DFT results

trigonal WHfCN (112̄0) surface [P3m1], slab thickness = 7.4 Å | GGA-PBEsol | surface energy: 3.05 J/m²
rhombohedral Al₄Cu₂Ni (112̄0) surface [R3m], slab thickness = 6.9 Å | GGA-PBE | density of states within about 0.2 eV of the Fermi level: 0.515 states/eV per atom
3C-silicon carbide (110) surface, hydrogen-terminated film, 6.2 Å thick | rVV10 | ionization potential: 5.32 eV
trigonal AlWN₂ (112̄0) surface [P3m1], slab thickness = 7.4 Å | GGA-PBEsol | surface energy: 1.53 J/m²
trigonal lanthanum yttrium oxide (LaYO₃) [P3m1] | HSE06@PBE | theoretical smallest direct gap: 6.363 eV
orthorhombic Co₂Rh (010) surface [Immm], slab thickness = 7.2 Å | GGA-PBEsol | net magnetic moment: 1.53 μB per atom
anatase titanium dioxide, Oᵢ[0] defect, 30-site supercell, μ_O at the O-rich limit | GGA-PBE (remark: doubtful: it includes the strain energy of another functional's geometry) | formation energy: 1.50 eV
orthorhombic Sn₃HfO₈ [Immm] | RPBE | volume: 13.2 Å³ per atom
trigonal NiCuTe₂ (101̄0) surface [P3̄m1], slab thickness = 10.8 Å | GGA-PBE | mean distance to the nearest neighbour: 2.615 Å | distance between the film's outermost nuclei: 9.486 Å | shortest distance between two atoms: 2.560 Å
orthorhombic Ni₂Cu₃CoRh₂ [Fmm2] | GGA-PBE | formation energy: 0.09 eV per atom
MnP-type platinum monogermanide [Pnma] | MACE-MPA-0 (machine-learned potential) | volume: 16.8 Å³ per atom [observed: volume 16.08 Å³/atom (diffraction)]
monoclinic Al₄GaInN₆ [Cm] | MACE-MPA-0 (machine-learned potential) | longitudinal speed of sound in a polycrystal: 8.201 km/s | transverse speed of sound in a polycrystal: 4.650 km/s | elastic Debye temperature: 679.7 K